First-principles data

Compound; Space group; Case; experimental value; Theory; Result
AlNi₅KAs₂; P4/mmm; -; -; r2SCAN; computed E_gap 0.00 eV
CdNaSbS₃; C2/c; -; -; r2SCAN; magnetic moment 0.00 μ_B/atom
PdLaO₃; R3̄; double counting: following, kelvin: 600; -; PBEsol+DMFT at 600 K, paramagnetic; "paramagnetic DMFT band gap 0.0 eV; correlation-induced mass enhancement calculated with DMFT 2.0; Sommerfeld coefficient γ per formula unit from DMFT 23.4 mJ/(mol K²); largest dynamically screened local magnetic moment along a single axis in the paramagnetic phase (DMFT) 0.6 μ_B; largest single-axis instantaneous local moment from dynamical mean-field theory 1.27 μ_B"
Mn₃Rb₄F₁₁; P4/mmm; -; -; r²SCAN+U; "density ρ 3.98 g cm⁻³; E_hull (compound itself excluded from the hull) 18 meV/atom; D(E_F) 0.13 per eV per atom"
CdFe₇N₂; P4/mmm; -; -; r2SCAN; formation energy per atom -0.01 eV atom⁻¹
LiTeOF5; C2/m; -; -; r²SCAN+D4; formation energy per atom -2.21 eV atom⁻¹
zinc-blende InAs; F-43m; -; formation enthalpy = -58.6 kJ/mol (298 K); PBE; formation energy per atom -0.24 eV atom⁻¹
LiOH·H2O; Cmc21; -; LiH3O2 (C2/m): volume = 7.59 Å³/atom (diffraction); r²SCAN+D4; atomic volume 7.5 Å3/atom
CoFe₃Lu₂; P6₃/mmc; -; -; r2SCAN; formation energy per atom -0.13 eV atom⁻¹
ilmenite sodium antimonate; -; -; -; optB86b-vdW; formation energy per atom -1.72 eV atom⁻¹
InTlCl₂; P1̄; -; -; r²SCAN+rVV10; magnetic moment 0.00 μ_B/atom
Na₂SiSe₃; C2; -; -; r2SCAN; magnetic moment 0.00 μ_B/atom
Pb2TeSe; R-3m; -; PbSe0.5Te0.5 (alloy, Fm-3m): band gap = 0.3 eV (300 K, optical gap); HSE06; computed E_gap 0.95 eV
Cu₄PdYb; F4̄3m; -; -; r2SCAN; bulk modulus B_0 125 GPa
SnBr₂ (tin(II) bromide); Pnma; -; density = 4.92 g/cm³; optB86b-vdW; "density ρ 5.09 g cm⁻³; E_hull (compound itself excluded from the hull) 5 meV/atom"
TaLiN₂; P3̄m1; -; -; r2SCAN; computed E_gap 1.62 eV
SnHgK₂Te₄; I4̄2m; -; -; r²SCAN+rVV10; formation energy per atom -0.69 eV atom⁻¹
Co2Be3Si; I4/mmm; -; -; r2SCAN; "G 127 GPa; Young's modulus E 313 GPa"
NaLuF₄ (sodium lutetium fluoride); P1; ion: Na, by: vacancy; -; the learned potential PET-MAD (on structures that it relaxed and DFT didn't); activation energy for Na vacancy hopping (machine-learned force field) 0.08 eV
S₃O₄F₆; P1; -; -; r²SCAN+D4; atomic volume 14.8 Å3/atom
KSiBO₄; R3̄m; -; -; r²SCAN+rVV10; "density ρ 2.79 g cm⁻³; cohesive energy 6.10 eV atom⁻¹"
Sc₄PtTe₅; C2/m; -; -; optB86b-vdW; formation energy per atom -1.04 eV atom⁻¹
GdOF; I4/m; gap: HSE06, wavelength: 589, thickness: 500; -; r²SCAN with independent particles and HSE06's gap, at 589 nm; "refractive index n at 589 nm (below the direct band gap) 1.63; birefringence Δn at 589 nm for a photon energy below the direct gap 0.069"
OsMn; Pm3̄m; spin-paired calculation; -; r2SCAN; "density ρ 16.34 g cm⁻³; cohesive energy 5.08 eV atom⁻¹; D(E_F) 1.85 per eV per atom"